{"formula": "orthorhombic Al₂In₂NP₃", "sg": "Pmm2", "xc": "PBEsol", "calculated lowest direct bandgap [eV]": 0.250}
{"formula": "monoclinic mercury zinc telluride (HgZn₂Te₃)", "sg": "C2", "xc": "PBEsol", "calculated lowest direct bandgap [eV]": 0.689}
{"formula": "BI3", "sg": "P63/m", "case": "at 6 GPa", "xc": "HSE06+D3", "calculated lowest direct bandgap [eV]": 2.829}
{"formula": "Ga3AlSb4", "sg": "P-4m2", "xc": "HSE06", "calculated lowest direct bandgap [eV]": 1.016}
{"formula": "ZnAlSbS", "sg": "R3m", "xc": "HSE06", "calculated lowest direct bandgap [eV]": 0.648}
{"formula": "tetragonal beryllium copper indium sulfide (Be₂CuInS₄)", "sg": "I4̄2m", "case": "cell parameters taken from Be₂CuGaS₄", "xc": "GW (G₀W₀@PBEsol)", "calculated lowest direct bandgap [eV]": 2.893}
{"formula": "rhombohedral Ba₄N₂FBr", "sg": "R3̄m", "xc": "HSE06", "calculated lowest direct bandgap [eV]": 1.954, "harmonic mean of the directional hole effective masses [m_e]": 2.361, "VRH shear modulus G [GPa]": 20.94, "Hill Young's modulus E_H [GPa]": 54.36, "c11 [GPa]": 75.64, "c12 [GPa]": 32.78}
{"formula": "K2TeBr6", "sg": "I4/m", "xc": "evGW@r2SCAN", "calculated lowest direct bandgap [eV]": 4.455}
{"formula": "monoclinic Ga₂Na₂TeSe₃", "sg": "C2", "xc": "r2SCAN", "calculated lowest direct bandgap [eV]": 2.296}
{"formula": "orthorhombic rubidium scandium chloride (RbSc₂Cl₇)", "sg": "Cmmm", "case": "+3% (001) biaxial strain", "xc": "PBEsol", "calculated lowest direct bandgap [eV]": 2.486}
{"formula": "hexagonal Ca₄N₂ClI", "sg": "P6̄m2", "case": "-3% [112̄0] uniaxial strain", "xc": "GW (G₀W₀@r2SCAN)", "calculated lowest direct bandgap [eV]": 3.810}
{"formula": "rhombohedral Ge₄SF₆", "sg": "R3", "case": "under 3 GPa", "xc": "LDA", "calculated lowest direct bandgap [eV]": 2.737}
{"formula": "Tl2CdZnF6", "sg": "P4/mmm", "case": "+1.2% biaxial strain in the (001) plane", "xc": "DD-RSH-CAM+SOC", "calculated lowest direct bandgap [eV]": 6.567}
{"formula": "orthorhombic Cd₃Mg₂S₄Se", "sg": "Imm2", "case": "-0.75% (001) biaxial strain", "xc": "LDA", "calculated lowest direct bandgap [eV]": 1.402}
{"formula": "trigonal MgCd₅S₄Te₂", "sg": "P3m1", "xc": "M06-SX", "calculated lowest direct bandgap [eV]": 0.804}
{"formula": "monoclinic bismuth niobate (BiNbO₄)", "sg": "C2/c", "case": "-2% (001) biaxial strain", "xc": "LC-ωPBE", "calculated lowest direct bandgap [eV]": 8.893, "energy relative to the unstrained structure [meV atom⁻¹]": 7.696, "average of the two in-plane principal stresses (tension taken as positive) [GPa]": -4.979, "experimental value": "BiNbO4 (P-1): optical gap = 3.36 eV (at an unstated temperature, by diffuse reflectance, on a polycrystal)"}
{"formula": "monoclinic rubidium potassium thallium bromide (Rb₂KTlBr₄)", "sg": "P2/m", "case": "cell parameters taken from Rb₂KTlI₄", "xc": "HSE06", "calculated lowest direct bandgap [eV]": 4.686}
{"formula": "rhombohedral Mg₂STe", "sg": "R3m", "xc": "HSE06", "calculated lowest direct bandgap [eV]": 2.381}
{"formula": "tetragonal barium lead oxide (Ba₄PbO₅)", "sg": "I4", "case": "+2% (001) biaxial strain", "xc": "HISS+SOC", "calculated lowest direct bandgap [eV]": 4.073}
{"formula": "orthorhombic sodium silver chloride (Na₂AgCl₃)", "sg": "Immm", "case": "+2% (001) biaxial strain, out-of-plane dimension fixed", "xc": "PBE0", "calculated lowest direct bandgap [eV]": 5.142, "energy relative to the unstrained structure [meV atom⁻¹]": 3.587, "average of the two in-plane principal stresses (tension taken as positive) [GPa]": 1.228}
{"formula": "cubic sodium palladium hydride (Na₂PdH₆)", "sg": "Fm3̄m", "case": "+3% [001] uniaxial strain", "xc": "DD-r2SCANH", "calculated lowest direct bandgap [eV]": 5.937}
{"formula": "TaRuP", "sg": "F-43m", "xc": "HSE06", "calculated lowest direct bandgap [eV]": 2.300}
{"formula": "In3Al3P2As4", "sg": "P3m1", "xc": "B1WC", "calculated lowest direct bandgap [eV]": 1.514}
{"formula": "monoclinic copper cadmium gallium sulfide (CuCdGaS₃)", "sg": "Cm", "case": "cell parameters taken from CuCdAlS₃", "xc": "HSE06", "calculated lowest direct bandgap [eV]": 1.490}